Calculated properties

GGA-PBEsol predicts that Na4HgSb2 (space group R-3m) (remark: doubtful) has a mean electronic relative permittivity of 7.430 and a long-wavelength refractive index (mean over directions) of 2.726.
LDA predicts that CuBiOTe (space group P4/nmm) has a density of states within about 0.2 eV of the Fermi level of 0.101 states/eV per atom.
HSE06@PBE predicts that SnO2 (tin(IV) oxide) (space group C2/c) has a calculated band gap of 2.26 eV. As measured, SnO2 (P42/mnm) has a band gap of 3.6 eV (n-type).
r²SCAN gives Zr5C2N3 (space group C2/m) (under uniaxial strain of +1.5% in the [100] direction, other dimensions fixed) a mean distance to the nearest neighbour of 2.305 Å, a shortest distance from Zr to its first shell of neighbours of 2.291 Å and a longest distance from Zr to its first shell of neighbours of 2.373 Å.
GFN1-xTB (tight binding) gives GeSi5C6 (space group P3m1) (-4.5% biaxial strain in the (0001) plane) a volume of 10.6 Å³ per atom.
TPSS predicts that ZnMnTe2 (zinc manganese telluride) (space group Pmmm) has a calculated band gap of 0.00 eV. In the lab, ZnMnTe2 (alloy, F-43m) shows an optical gap of 2.0 eV (UV-vis-NIR absorption edge).
PET-OMat-S (machine-learned potential) predicts that Y3Sc2Al2N7 (space group R3m) has a shear modulus (Hill average) of 101.3 GPa, a Young's modulus (Hill average) of 255.5 GPa, an elastic constant C11 of 323.2 GPa, an elastic constant C12 of 124.9 GPa, an elastic constant C13 of 79.86 GPa and an elastic constant C33 of 388.0 GPa.
GGA-PBEsol gives L12 AuCu3 (space group Pm-3m) (+1% uniaxial strain along [001]) a lowest optical phonon at the zone centre (negative if imaginary) of 121.5 cm⁻¹.